First-principles data

When As(S) (4-fold site) in CaBiS₂Br (C2/m) (1 in 12) is calculated with PBEsol, the substitutional energy is 2.43 eV.
We ran PET-OMat-S (machine-learned potential) on BaHSeI (Cmc2₁) and found that its cell volume per atom is 37.1 Å³/atom.
When the (001) facet of Pb₂O₃ (P2₁/c) (14.4 Å film) is calculated with r2SCAN, the computed minimum direct band gap is 1.398 eV.
We ran PBEsol on K(Au)⁰ in RbKAuP (Amm2) (32-atom cell, from the pure elements) and found that its defect formation energy is 1.82 eV.
When the (110) facet of Mg₂La₃In (P4/mmm) (11.0 Å film) is calculated with r²SCAN+rVV10, the γ_surf is 0.92 J/m².
When the (10-10) surface of Zr3Ir2PdAl3 (P-62m) (12.3 Å film) is calculated with HSE06, the density of states within about 0.2 eV of the Fermi energy is 0.511 states/eV per atom.
When V(O)⁰ (site 3 of 4) in ordered Mg₀.₈₇₅Zn₀.₁₂₅O (Pmmm) (32-atom cell) is calculated with r2SCAN, the mean outward relaxation of the nearest neighbours around the defect is -0.047 Å and the maximum displacement of a host atom from its unrelaxed position is 0.286 Å.
We ran HSE06 on the (101) facet of YSeF (P4/nmm) (10.1 Å film) and found that its valence band maximum below the vacuum level is 4.83 eV.
We ran r²SCAN+SOC on Al₁₂GeP₇As₂Sb₂ (P1) (far pair) (remark: doubtful: it includes the strain energy of another functional's geometry) and found that its pairwise interaction energy ΔE_int (positive = repulsive) is -0.044 eV.
We ran HISS on perovskite YScO₃ and found that its computed energy gap is 7.31 eV. Experiment gives YScO3 (amorphous) a band gap of 6.0 eV (film).
When ordered Fe₃Al₀.₅Ga₀.₅ (Amm2) is calculated with PBEsol, the density is 7.730 g/cm^3, the mean distance to the closest neighbouring atom is 2.470 Å, the average distance from Ga to its 12 nearest neighbors is 2.559 Å and the average distance from Al to its 12 nearest neighbors is 2.558 Å.
When a (110)-cut slab of ZrO₂ (about 7 Å thick, with Se for the outermost O) is calculated with r2SCAN, the electron affinity is 4.68 eV.
We ran PET-OMat-S (machine-learned potential) on the (100) facet of BaAg₂SiS₂Te₂ (C2) (14.2 Å film) (remark: doubtful: the cells may differ in a second way, such as a distortion that only some of them made, so their differences needn't come from the stated change) and found that its γ_surf is 0.12 J/m².
When the (101) facet of ordered YGa₀.₂Al₀.₈ (P4/mmm) (10.5 Å film) is calculated with HISS (remark: doubtful: it includes the strain energy of another functional's geometry), the γ_surf is 1.39 J/m².
When Cᵢ⁰ in Mg₁₄YSn (Amm2) (32-atom cell) is calculated with LDA, the density of states within about 0.4 eV of the Fermi energy is 0.379 states/eV per atom.
When the (010) surface of InSbTe4 (C2/m) (8.6 Å film) is calculated with PBEsol, the work function φ is 4.90 eV.
When the (11-20) facet of CoCu₂ (P-6m2) (7.4 Å film) is calculated with r²SCAN+rVV10 (remark: doubtful: it includes the strain energy of another functional's geometry), the γ_surf is 2.33 J/m².
When Cd(Al) (next to 10 Al and 3 Co) in Co₂Al₅ (P6₃/mmc) (1 in 20) is calculated with PBEsol, the density of states within about 0.4 eV of the Fermi energy is 0.373 states/eV per atom.
We ran r²SCAN+SOC on the (110) surface of Ta3Mo3C4 (P4mm) (4.4 Å film) and found that its density of states within about 0.2 eV of the Fermi energy is 0.365 states/eV per atom.
When the (100) facet of In₂GaP₂Sb (I-4m2) (10.5 Å film) is calculated with PBEsol+D3(BJ), the electron affinity is 4.17 eV.
When the (010) facet of double perovskite Sc₂MnNiO₆ (10.7 Å film) is calculated with PBEsol (remark: not the ground state), the electron affinity is 4.92 eV.
We ran HSE06 on the (100) facet of SnS (I4/m) (16.6 Å film) and found that its electron affinity is 3.68 eV. Experiment gives SnS (orthorhombic (GeS-type, Pnma)) an electron affinity of 3.78 eV ((100) face, photoemission plus optical absorption).
When V(Mo)⁰ (next to 4 Se and 2 Te) in WMo₃Se₇Te (Pm) (24-atom cell, from the pure elements) is calculated with PBEsol (remark: doubtful: it includes the strain energy of another functional's geometry), the defect formation energy is 4.07 eV.
We ran r2SCAN on the (11-20) facet of InB₂P₂As (P3m1) (3.5 Å film) and found that its electron affinity is 4.12 eV.
When Cl substituting for S (site 4 of 7) in SnGa4S7 (Pc) (1 in 14) is calculated with r2SCAN, the unit-cell parameter a is 7.344 Å, the unit cell dimension b is 6.577 Å, the unit cell dimension c is 12.46 Å, the doped-site bond distance d_avg, averaged over the 3 nearest neighbours is 2.552 Å and the per-atom volume change ΔV/V0 is 3.094 %.
When V(Fe)⁰ in Ba₃TiFe₂O₉ (P-3m1) (30-atom cell) is calculated with HSE06 (remark: doubtful), the computed largest Eg near the Fermi energy is 0.428 eV.
We ran r²SCAN+D3(BJ) on a 2D sheet of BiSbSe₃ (Pmn2₁) (2 layers) and found that its valence band maximum below the vacuum level is 5.36 eV.
When the (101) facet of Rb₂TeO₂F₄ (I4/m) (5.1 Å film) is calculated with HSE06, the γ_surf is 0.10 J/m².
We ran HSE06 on Ga(Ge) in GeTe₂ (I-4) (1 in 10) (remark: doubtful: it includes the strain energy of another functional's geometry) and found that its substitutional energy is -0.36 eV.
We ran HSE06 on the (11-20) surface of RbMgCrF6 (P312) (7.8 Å film) and found that its γ_surf is 0.63 J/m².
When ordered Ba₀.₇₅Sr₀.₂₅ (Cmcm) is calculated with r²SCAN+SOC, the density of states within about 0.2 eV of the Fermi energy is 1.256 states/eV per atom.
When La₂Yb₂Se₅S (Cm) is calculated with HSE06 (remark: doubtful: it includes the strain energy of another functional's geometry), the formation energy referenced to the Cmcm phases of LaYbS₃ and LaYbSe₃ is 14.21 meV atom⁻¹.